DFT results

Cs3GdO6Sc2 (space group P63/mcm) was studied in r²SCANh (remark: the magnetic order is undecided), where its maximum local moment m_max equals 6.89 Bohr magnetons, its J_s equals 0.40 T and its energy by which FM order is favored over the best competing order equals 0.0 meV per magnetic atom.
Within r²SCAN+U, Al4Mo2O9 (space group P-3c1) is found to have a maximum local moment m_max of 1.60 Bohr magnetons, a J_s of 0.00 T and an energy by which FM order is favored over the best competing order of -580 meV per magnetic atom.
CaCo3 (space group Cmcm) was studied in r2SCAN meta-GGA (remark: the magnetic order is undecided), where its maximum local moment m_max equals 1.98 Bohr magnetons, its J_s equals 0.00 T, its Fermi-level spin polarization magnitude equals 0.00 % and its energy by which FM order is favored over the best competing order equals -1 meV per magnetic atom.
Within r2SCAN meta-GGA, BiO4V2 (space group Cc) (remark: the magnetic order is undecided) is found to have a maximum local moment m_max of 0.82 Bohr magnetons, a J_s of 0.23 T, a Fermi-level spin polarization magnitude of 84 % and an energy by which FM order is favored over the best competing order of 0.0 meV per magnetic atom.
gallium iron oxide (space group R-3) was studied in r²SCAN+U+rVV10, where its maximum local moment m_max equals 3.96 Bohr magnetons, its J_s equals 0.00 T and its energy by which FM order is favored over the best competing order equals -15 meV per magnetic atom. As measured, FeGaO3 (Pc2_1n, Pna21) has an ordered moment of 4.5 μB (for Fe, Fe2 site). As measured, FeGaO3 (orthorhombic Pc2_1n, Pna21) has a saturation moment per atom of 0.09 μB (ceramic, 5 K, vibrating sample magnetometry).
MgSiSm (space group Pnma) was studied in r2SCAN meta-GGA (remark: 4f moments left out; the magnetic order is undecided), where its maximum local moment m_max equals 0.20 Bohr magnetons, its J_s equals 0.10 T, its Fermi-level spin polarization magnitude equals 8 % and its energy by which FM order is favored over the best competing order equals 3 meV per magnetic atom.
Within r²SCAN+rVV10, Ba3Se5V (space group I4/mcm) is found to have a maximum local moment m_max of 0.96 Bohr magnetons, a J_s of 0.00 T and an energy by which FM order is favored over the best competing order of -2 meV per magnetic atom.
Fe6GaSb3 (space group P63/m) was studied in r2SCAN meta-GGA, where its maximum local moment m_max equals 2.84 Bohr magnetons, its J_s equals 1.12 T, its Fermi-level spin polarization magnitude equals 12 % and its energy by which FM order is favored over the best competing order equals 63 meV per magnetic atom.